Computed values

[DFT-r2SCAN] beta-MnSe: volume = 24.9 Å³ per atom [lab value: volume = 24.64 Å³/atom (diffraction)]
[DFT-r2SCAN] LaMnSiH (P4/nmm): net magnetic moment = 0.00 μB per atom
[DFT-r2SCAN] K2NiF4-type La₂NiO₄: density = 7.09 g/cm³, energy above competing phases = -1 meV/atom, cohesive energy = 6.38 eV/atom [lab value: La2NiO4 (Fmmm): density = 7.02 g/cm³ (powder, 298 K, from literature cell parameters, X-ray density)]
[r2SCAN+U] AlCrO3 (R-3): volume = 9.1 Å³ per atom
[DFT-r2SCAN] AlF₇K₆MoO₄ (P3m1, no. 156): volume = 17.4 Å³ per atom
[DFT-r2SCAN] BaFe₂GdO₅ (P4/mmm, no. 123): largest atomic moment = 6.89 μB, magnetisation = 0.00 T, lead of parallel spins over the best other order = -126 meV per magnetic atom
[DFT-r2SCAN] T′-phase CuLa₂O₄: largest atomic moment = 0.48 μB, magnetisation = 0.00 T, lead of parallel spins over the best other order = -41 meV per magnetic atom [lab value: CuLa2O4 (Cmce): ordered moment = 0.5 μB (for Cu, approximate)]
[DFT-r2SCAN] Mn6NiGaSn (P3m1): volume = 14.7 Å³ per atom
[DFT-r2SCAN] Ni₇O₈ (Fm-3m, no. 225): calculated band gap = 0.98 eV
[DFT-r2SCAN] tetragonal HfO₃Sr (I4/mcm, no. 140): strain at the best simple match to Ge(001) that keeps its symmetry = 1.2 %
[r2SCAN+U] K3Mn2Cl7 (I4/mmm): largest atomic moment = 4.43 μB, magnetisation = 0.00 T, lead of parallel spins over the best other order = -37 meV per magnetic atom
[DFT-r2SCAN] ordered MnAs₀.₂₅P₀.₇₅ (P-6m2, no. 187): strain at the best simple match to GaAs(111) that keeps its symmetry = 0.7 %
[DFT-r2SCAN] Cr₂O (C222, no. 21): net magnetic moment = 0.00 μB per atom
[DFT-r2SCAN] Mn4Ru2TlTe2 (P4/mmm): formation energy = -0.26 eV per atom
[BEEF-vdW] AsCr₂NdO (I4₁/amd, no. 141) (remark: 4f moments left out): largest atomic moment = 2.17 μB, magnetisation = 0.00 T, lead of parallel spins over the best other order = -102 meV per magnetic atom
[r2SCAN+U] FeF3 (Fd-3m): formation energy = -2.61 eV per atom [lab value: FeF3 (D0_12, R-3c): formation enthalpy = -1041.8 kJ/mol, or -2.6994 eV/atom (298 K)]
[DFT-r2SCAN] CuMn₂O₄ (I4₁/amd, no. 141): largest atomic moment = 2.98 μB, magnetisation = 0.00 T, size of the spin polarisation at Fermi level = 0.0 %, lead of parallel spins over the best other order = -8 meV per magnetic atom
[DFT-r2SCAN] CuCo2O4 (I41/amd): largest atomic moment = 0.52 μB, magnetisation = 0.00 T, lead of parallel spins over the best other order = -9 meV per magnetic atom
[r2SCAN+rVV10] anti-Ruddlesden-Popper Ca₄OSb₂ (I4/mmm, no. 139): volume = 25.2 Å³ per atom [lab value: volume = 25.53 Å³/atom (diffraction)]
[DFT-r2SCAN] H₂O₂Sr (Pnma, no. 62): formation energy = -1.97 eV per atom [lab value: formation enthalpy = -959 kJ/mol (298 K)]
[DFT-r2SCAN] As₄Ca₉O₂Sb₂ (I4/m, no. 87): density = 3.61 g/cm³, energy above competing phases = 33 meV/atom, cohesive energy = 4.13 eV/atom
[DFT-r2SCAN] ReTa (Pm-3m, no. 221): density = 18.84 g/cm³, energy above competing phases = -107 meV/atom, cohesive energy = 8.26 eV/atom, states at Fermi level = 0.21 per eV per atom
[DFT-r2SCAN] BeF₈K₆MoO₃ (P3m1, no. 156): net magnetic moment = 0.00 μB per atom
[r2SCAN+U] trirutile F₆Fe₂Li (P4₂nm, no. 102): volume = 11.2 Å³ per atom [lab value: volume = 11.34 Å³/atom (diffraction)]
[r2SCAN+U] calcite-type BFeO₃: largest atomic moment = 4.05 μB, magnetisation = 0.00 T, lead of parallel spins over the best other order = -111 meV per magnetic atom [lab value: ordered moment = 4.7 μB (for Fe, 77 K), saturation magnetisation = 0.0115 T (300 K, weak ferromagnetic moment)]
[DFT-r2SCAN] Mn2NiSn (F-43m): strain at the best simple match to Co(0001) that keeps its symmetry = 2.2 %
[DFT-r2SCAN] Ba₃O₅Si (I4/mcm, no. 140): density = 5.75 g/cm³, energy above competing phases = -5 meV/atom, cohesive energy = 5.93 eV/atom
[r2SCAN+U+rVV10] Cl₃CsMn (Pm-3m, no. 221): largest atomic moment = 4.48 μB, magnetisation = 0.00 T, lead of parallel spins over the best other order = -36 meV per magnetic atom
[DFT-r2SCAN] Al₅Co₄Mn₆ (I4/mmm, no. 139): volume = 12.4 Å³ per atom
[DFT-r2SCAN] Be₂Co₁₃Mn₃Si₂ (P4/mmm, no. 123): net magnetic moment = 1.53 μB per atom
[a fit to the RPA's screening (on r2SCAN's bands)] AlBa₂F₇ (P4₂/m, no. 84): inverse range of the screening = 1.40 Å⁻¹
[r2SCAN+rVV10] AsLaMnO (R-3m, no. 166): calculated band gap = 1.24 eV [lab value: AsLaMnO (tetragonal, P4/nmm): band gap = 1.07 eV (ceramic, DC resistivity)]